Calculated properties

- ScPO4 (space group P21/c): GGA-PBEsol volume 9.2 Å³ per atom [expt.: ScPO4 (I41/amd): volume 10.43 Å³/atom (diffraction)]